According to PBE, AlB2-type ScB2 (P6/mmm) has a density of electronic states g(E) within roughly 0.2 eV on either side of the Fermi level of 0.303 states/eV per atom and an average vF of 6.045 10⁵ m/s. At the PBE+D3(BJ) level, Na4ClF3 (Pm-3m) shows a volume per atom of 15.2 Å^3/atom. According to HSE06@PBE, ZnSiN2 (P3m1) (+1% isotropic strain within the (0001) plane) has a theoretical smallest direct gap of 2.156 eV. At the HSE06 level, antifluorite Li2S (Fm-3m) shows a theoretical band gap of 4.36 eV. At the PBEsol level, AlBP2 (P-4m2) (-2.25% isotropic strain within the (110) plane) shows a bulk modulus B of 128 GPa. At the r2SCAN level, LiGa (Fd-3m) shows a volume per atom of 14.7 Å^3/atom. Measurements on it find a volume of 14.67 Å³/atom (diffraction). At the r2SCAN level, TiTa2Al (P4/mmm) shows a volume per atom of 16.9 Å^3/atom. At the PBEsol level, rock-salt BaS (Fm-3m) shows a volume per atom of 31.7 Å^3/atom. Measurements on it find a volume of 32.58 Å³/atom (diffraction). At the PET-OMAD-S (machine-learned potential) level, CaGaGeH (P3m1) (remark: without LO-TO splitting) shows an ω_max(Γ) of 1177 cm^-1. At the PET-OMAD-S (machine-learned potential) level, RuOsAl2 (P4/mmm) shows a vt (polycrystal) of 3.113 km/s and a Debye characteristic temperature from elastic data of 436.9 K. According to PBEsol, TiSiO4 (Cmmm) (remark: without LO-TO splitting) has an ω_max(Γ) of 854 cm^-1. According to PBEsol, Li3Sb (Fm-3m) (-0.8% uniaxial strain along [110]) has a theoretical smallest direct gap of 2.444 eV. As measured, Li3Sb (Fm-3m) has a smallest direct gap of 3.1 eV (film, optical). At the MACE-MPA-0 (machine-learned potential) level, Ti2AlC MAX phase (P6_3/mmc) shows a volume per atom of 13.8 Å^3/atom. At the r2SCAN level, rock-salt NbC (Fm-3m) (+1.2% uniaxial strain along [110]) shows a density of electronic states g(E) within roughly 0.2 eV on either side of the Fermi level of 0.358 states/eV per atom, an average vF of 8.314 10⁵ m/s, a directionally averaged bare plasma frequency of 7.625 eV, a ρ0λ averaged over transport directions of 7.180 10⁻¹⁶ Ω m², a total energy per atom referenced to zero strain of 2.476 meV/atom and a uniaxial tensile stress (negative in compression) of 5.862 GPa. At the PET-MAD-S 1.6 (machine-learned potential) level, ordered Sc0.5In0.5N (R-3m) (sheared by +1.8% between the [0001] and [1-100] axes) shows a total energy per atom referenced to zero strain of 1.073 meV/atom and a shear stress component of 1.613 GPa. At the PBE level, α-Ti (at a pressure of 5 GPa) shows a frequency of the lowest Γ-point optical mode (negative values denote imaginary frequencies) of 128.1 cm^-1.